Computed values

KLi2IrH6 (P-3m1)
functional: SevenNet-0 (machine-learned potential)
V/N: 14.3 Å³ per atom

B12U (Fm-3m)
functional: r²SCAN+D3(BJ)
V/N: 7.8 Å³ per atom
lab value: volume = 8.01 Å³/atom (diffraction)